Mg₂Pb₅Se₂Te₅ in R3m, No. 160 ((0001)-plane biaxial strain: +1%) was studied in PBEsol, where its volume per atom equals 30.0 Å³/atom.

Within HSE06, ZrCd3 in Pm-3m is found to have a computed band gap of 0.00 eV.

strontium pyrotantalate in Cmc2₁, No. 36 (under uniaxial strain of +1.5% in the [010] direction) was studied in SevenNet-l3i5 (machine-learned potential), where its E_strained − E_unstrained equals 1.477 meV per atom and its uniaxial stress (tension positive) equals 2.284 GPa.

Within PBEsol, Pt₅LaAs in P4/mmm, No. 123 is found to have an E_form of -0.57 eV per atom.

Within r2SCAN+D3(BJ), C4H6I2N2Zn in Cmcm is found to have a longest center-to-vertex distance in the H coordination polyhedron of 1.091 Å.

Within r²SCAN, Au3Ge in Pmmn is found to have a volume per atom of 17.8 Å³/atom.

C8H20Cl4Se2Sn in P21/c (at 1 GPa) was studied in SG4 (remark: doubtful), where its harmonic mean of the directional hole effective masses equals 2.646 mₑ.

Within LDA, CaTl2Se2O8 in R-3m is found to have a computed Eg (direct) of 4.011 eV.

Within HSE06+D3(BJ), tungsten hexachloride in P3̄1m, No. 162 is found to have a computed band gap of 2.50 eV.

W2SnS6 in P3m1 (-3% biaxial strain in the (0001) plane) was studied in vdW-DF2, where its electronic DOS in a window of about ±0.2 eV centered on the Fermi energy equals 0.122 states/eV per atom.

Measurements on unstrained InGaZnO4 (R-3m) find a band gap of 3.27 eV (powder, optical gap). InGaZnO4 in R3m (+3% biaxial strain in the (11-20) plane, other dimensions held) was studied in DSH, where its computed Eg (direct) equals 3.599 eV.

Within PBEsol, Cu₂MgSiTe₄ in I4̄2m, No. 121 is found to have an E_form of -0.21 eV per atom.